Simulation summary

Crystal  Space group  System  experimental value  Method  Remark  Result
FrTlCl3  R-3, rhombohedral  Ga_{Tl} (site 1 of 2), 1 of 6 replaced  -  DSH  -  calculated largest energy gap near the Fermi level 2.597 eV; calculated occupied-unoccupied gap 2.597 eV
MgHg2S3  Cmc21  -  -  PBEsol  -  bulk modulus K 59 GPa
ordered In0.6Al0.4P (100)  C2/m, monoclinic  16.2 Å thick layer  -  HSE06  doubtful: it includes the strain energy of another functional's geometry  surface energy 0.74 J m-2
K2NaTiOF5  I4mm, tetragonal  Vac_{K}^×, 30 atoms per supercell, pure elements as reference  -  MACE-MPA-0 (machine-learned potential)  -  defect formation energy 3.79 eV
InAl2P2As (010)  Cm, monoclinic  10.0 Å thick layer  -  HSEsol  -  ionization potential 5.97 eV
GaAl4BN6  P3, trigonal  Vac_{Ga}^×, 72-atom supercell  -  HSE06  -  mean outward NN displacement Δr around the defect 0.211 angstrom; largest host-atom relaxation distance 0.266 angstrom
Fe9PtPd2 (0001)  P-3m1, trigonal  12.7 Å thick layer  -  PBEsol  -  surface energy 2.21 J m-2
Sr2MgGa3Sn4  C222, orthorhombic  Vac_{Sn}^× (site 2 of 3), 30-atom supercell  -  r2SCAN  -  electronic DOS in a window of about ±0.4 eV centered on the Fermi energy 0.339 states/eV per atom
Ti3TaMo8  Immm, orthorhombic  W_{Mo} (next to 4 Mo, 1 Ta and 3 Ti), 1 of 24 replaced  -  r2SCAN  -  unit-cell parameter a 4.453 angstrom; unit-cell parameter b 8.897 angstrom; lattice constant c 9.610 angstrom; mean distance between the dopant and its 8 nearest neighbours 2.731 angstrom; relative change in volume per atom 0.066 %
ordered MgTe0.5S0.5  Cmmm, orthorhombic  -  -  PET-MAD-S 1.6+D3(BJ) (machine-learned potential)  doubtful: the cell and its end members may not have kept one structure  enthalpy of mixing ΔH_mix from the P42/mnm end members MgTe and MgS 24.05 meV per atom
Ti3SiC  Cmcm  Zr substituting for Ti (14-fold site), 1 in 18  -  PET-OMat-S (machine-learned potential)  -  substitution energy 0.28 eV
CaTlTeI  R3m  -  -  HSE06  -  calculated largest energy gap near the Fermi level 2.640 eV; calculated occupied-unoccupied gap 2.640 eV
La2RhAs2 (11-20)  P63/mmc, hexagonal  4.2 Å thick layer  -  rev-vdW-DF2  -  electronic DOS in a window of about ±0.2 eV centered on the Fermi energy 0.750 states/eV per atom
Hf3Ta3NbC7  P1, triclinic  Vac_{Ta}^× (site 3 of 3), 28 atoms per supercell, pure elements as reference  -  MACE-MPA-0 (machine-learned potential)  -  defect formation energy 5.81 eV
GaAlS3  Cmc21, orthorhombic  nanosheet, 2-layer  -  HSEsol  -  ionization potential 7.28 eV
BaAlP2O8  P-3m1, trigonal  -  -  PBEsol  -  electronic DOS in a window of about ±0.4 eV centered on the Fermi energy 0.499 states/eV per atom
Al2PBi  I-42d, tetragonal  Te_{P}, 1 of 8 replaced  -  MACE-MPA-0 (machine-learned potential)  -  substitution energy 0.51 eV
Au8Sb  -  (110) slab, thickness ~13 Å, Ag replacing the outermost Au atoms  -  r2SCAN  -  electronic DOS in a window of about ±0.2 eV centered on the Fermi energy 0.330 states/eV per atom
ordered Ga0.25Al0.75N  P-4m2, tetragonal  Vac_{N}^× (next to 2 Al and 2 Ga), 32-atom supercell  Ga0.25Al0.75N (alloy, P63mc): band gap = 5.2 eV (film, doped, 295 K, photoluminescence)  LDA  -  calculated largest energy gap near the Fermi level 2.121 eV; calculated occupied-unoccupied gap 0.000 eV
SrBiBS4  C2/m  (110) surface, 11.2 Å film  -  WC  -  calculated direct band gap 1.966 eV
Y4ZnSe3  I4/mmm, tetragonal  -  -  PBEsol  -  electronic DOS in a window of about ±0.4 eV centered on the Fermi energy 0.492 states/eV per atom
Cs3RbSc4S8  R3m  -  -  WC  -  calculated band-gap energy 1.66 eV
CaMnOS (100)  Cmc21, orthorhombic  9.4 Å thick layer  -  r2SCAN  not the ground state  electron affinity 2.41 eV
HgGaTeI  P3m1, trigonal  -  -  PET-OMat-S+D3(BJ) (machine-learned potential)  without LO-TO splitting  highest phonon wavenumber at q = 0 (without LO–TO splitting) 246 1/cm
ordered ZrIn0.5Al0.5  Pmmm, orthorhombic  -  -  SG4  without LO-TO splitting  highest phonon wavenumber at q = 0 (without LO–TO splitting) 269 1/cm
ordered TaSe0.25S2.75  Pm, monoclinic  -  -  r²SCAN+D3(BJ)  -  calculated density 6.356 g/cm^3; mean nearest-neighbour distance 2.469 angstrom; unit-cell parameter a 9.468 angstrom; unit-cell parameter b 3.394 angstrom; lattice constant c 9.821 angstrom; β angle of the conventional unit cell 107.0 °
HfCo4As2  P42/mnm  (100) surface, 3.5 Å film  -  HISS  -  calculated band-gap energy 0.00 eV
Rh6NiAl5  Cmmm  (010) surface, 18.8 Å film  -  r2SCAN  doubtful  work function 4.84 eV
YNiO3  Pnma  (001) surface, 10.3 Å film  -  PBEsol  -  magnetic moment 0.16 Bohr magnetons per atom
Ir3Rh2  I4/mmm, tetragonal  -  -  HSE06  -  calculated band-gap energy 0.00 eV
InAl8 (100)  I4/mmm, tetragonal  4.4 Å thick layer  -  PBEsol  -  surface energy 1.10 J m-2
Ir3Rh (111)  Pm-3m, cubic  8.8 Å thick layer  -  r2SCAN  -  mean nearest-neighbour distance 2.676 angstrom; z_max − z_min of the slab's atomic positions 6.537 angstrom; minimum nearest-neighbour distance 2.675 angstrom